Benchmark for Ba5Cd2Sb4O2 (C2/m)

Volume
- calculated, r2SCAN: 30.15 Å³/atom
- calculated, PBE: 30.59 Å³/atom
- calculated, r²SCAN+rVV10: 29.48 Å³/atom
- measured: 29.47 Å³/atom (200 K, diffraction)